Computed values

compound, space group, method, V/N [Å3/atom], experiment
TaNb12Sb3, Pmmm, DFT-r2SCAN, 18.4, -
FeTeSe, P2/m, DFT-r2SCAN, 23.0, -
KScPuBr6, P-31c, r²SCAN+U, 36.4, -
Te2S3Cl, P-1, r²SCAN+rVV10, 27.2, -
Ca2Rh3PdAs4, P-4m2, DFT-r2SCAN, 18.3, -
Sr3Y3ScSe8, R-3m, r²SCAN+rVV10, 27.5, -
La2Ir4ZnAs3, P-4m2, DFT-r2SCAN, 18.5, -
C12H13CuN3O8, P-1, r²SCAN+rVV10, 9.2, -
EuV2Al20, Fd-3m, DFT-r2SCAN, 16.3, volume = 16.85 Å³/atom (diffraction)
Y3Rh8Pd, R3m, DFT-r2SCAN, 17.0, -
Y2ZrNi2, Immm, DFT-r2SCAN, 21.0, -
KLiCuI3, P2_1/m, r²SCAN+rVV10, 31.8, -
Sr2PtGa2, C2/m, DFT-r2SCAN, 26.8, -
CsMgScSe3, P2_1/m, r²SCAN+rVV10, 29.9, -
CaMgPd2In4, Amm2, DFT-r2SCAN, 21.7, -
NbFeGe, Amm2, DFT-r2SCAN, 14.7, -
C14H8AsF8N3S, C2/c, r²SCAN+rVV10, 11.2, -
Y2IrSn, P4/mmm, DFT-r2SCAN, 23.4, -
RaSrMgWO6, F-43m, DFT-r2SCAN, 13.2, -
Nb3SiC, Cmcm, DFT-r2SCAN, 14.4, -
LaPrZr2O7, Imma, DFT-r2SCAN, 14.3, -
K3Mo(PO4)2, P-3m1, r²SCAN+U, 14.0, -
titanium pyroarsenate, P2_1/c, DFT-r2SCAN, 13.7, "volume = 13.49 Å³/atom (298 K, diffraction)"
Li3NpV2S6, C2/m, DFT-r2SCAN, 17.6, -
Sr3RhPd, P21/c, DFT-r2SCAN, 31.3, -
Rh3PdB2, Pm, DFT-r2SCAN, 12.1, -
Sc2Zr5Al, Amm2, DFT-r2SCAN, 22.6, -
Ho2CuGe6, Amm2, DFT-r2SCAN, 19.1, -
Cs2RbGdF6, P2_1/c, DFT-r2SCAN, 22.8, -
SmMgIn, P-62m, DFT-r2SCAN, 26.4, volume = 26.23 Å³/atom (diffraction)
PdPt2Zn, P4/mmm, DFT-r2SCAN, 14.6, -
TlI3, Pnma, r²SCAN+rVV10, 39.4, -